Formula  Space group  System  measured  Functional  Remark  Result
AlB2-type Al₂Th(101̄2) surface  -  -  -  DFT-r2SCAN  -  electron work function 3.5 eV
BiGe4Te5  Immm  -  -  r2SCAN+rVV10  -  E_form 0.0 eV/atom
CN₂Ti₆(113) surface  #136  -  -  DFT-r2SCAN  -  surface energy per unit area 2.6 J/m^2
TlBiF₄ (thallium bismuth fluoride)  #11  (001) face  -  r2SCAN+rVV10  -  surface energy per unit area 0.3 J/m^2
ordered Hg₀.₅Cd₀.₅Te  #160  -  -  HSE06+D3  -  E_form -0.3 eV/atom
Ni8Zn  I4/mmm  -  -  DFT-r2SCAN  -  largest atomic magnetic moment 0.68 Bohr magnetons; Js 0.57 T; magnitude of the spin polarisation of the Fermi-level density of states 71 %; energy of the lowest non-ferromagnetic order relative to the ferromagnetic state 46 meV per magnetic atom
Zr2NiAl3  R-3m  -  -  r2SCAN+rVV10  -  modulus of rigidity (G) 97 GPa; Young modulus 234 GPa
La₃Sb₂Te  #71  -  -  r2SCAN+rVV10  -  surface energy of the most stable facet and termination 0.65 J/m^2; work function ϕ of the energetically favoured termination of the easiest-to-form crystal face 3.20 eV
Ca₃As₄ (calcium arsenide)  #43  -  -  the study of doping limits (r2SCAN+rVV10, against HSE06's band edges)  -  n-type Fermi-level limit below EC -0.36 eV; p-type doping limit relative to the valence band maximum -0.35 eV; higher of the two doping limits, each measured into the gap from its band edge -0.35 eV
Fe3GaGe2  P6/mmm  -  -  DFT-r2SCAN  -  modulus of rigidity (G) 78 GPa; Young modulus 194 GPa
K2NiF4-type O₄Sr₂Zr  -  -  -  DFT-r2SCAN  -  modulus of rigidity (G) 73 GPa; Young modulus 184 GPa
Zr₇WMo₈O₃₂ (zirconium tungsten molybdenum oxide)  #121  -  -  r2SCAN+U  -  incompressibility 273 GPa
CsCl-type LaMg(210) surface  -  -  -  DFT-r2SCAN  -  surface energy per unit area 0.9 J/m^2
Sr₈Bi₅I (strontium bismuth iodide)  #82  -  -  G₀W₀@r2SCAN (with r2SCAN's spin-orbit coupling added)  -  calculated lowest direct G₀W₀ quasiparticle gap including SOC 0.99 eV; calculated Eg,dir − Eg (G0W0+SOC) 0.00 eV
B₂FeRh₂Ru₃Ti₂  #10  -  -  DFT-r2SCAN  -  modulus of rigidity (G) 129 GPa; Young modulus 331 GPa
Mn₅Ga₂Si (manganese gallium silicide)  #139  -  -  DFT-r2SCAN  -  incompressibility 127 GPa
BeCdSn₂As₄ (beryllium cadmium tin arsenide)  #82  (121) face  -  r2SCAN+rVV10  -  surface energy per unit area 0.8 J/m^2
CoPdSi (cobalt palladium silicide)  #129  -  -  DFT-r2SCAN  the magnetic order is undecided  largest atomic magnetic moment 0.34 Bohr magnetons; Js 0.09 T; magnitude of the spin polarisation of the Fermi-level density of states 40 %; energy of the lowest non-ferromagnetic order relative to the ferromagnetic state 0.0 meV per magnetic atom
Ra3SnO4  Pmn21  -  -  DFT-r2SCAN  -  calculated bandgap energy 2.5 eV
frankdicksonite (barium difluoride)  -  spin polarization neglected  BaF2 (Fm-3m): band gap 10.5 eV  DFT-r2SCAN  -  calculated bandgap energy 7.4 eV
Ag₃CuTa₁₂O₃₂ (silver copper tantalum oxide)  #16  -  -  DFT-HSE06  -  E_form -2.6 eV/atom
Ba₃Ta₂O₇ (barium tantalum oxide)  #139  -  -  r2SCAN+rVV10, from the elastic constants  -  compressional wave speed in the polycrystal 5.51 km s⁻¹; S-wave velocity VS of the polycrystalline aggregate 2.96 km s⁻¹; elastic Debye temperature 396 K
4H-tin(IV) sulfide  -  -  SnS2 (P-3m1): formation enthalpy -153.6 kJ/mol, or -0.5307 eV/atom (298 K)  DFT-r2SCAN  -  E_form -0.5 eV/atom
HfRhCu₂ intermetallic  #123  -  -  DFT-r2SCAN  -  E_form -0.3 eV/atom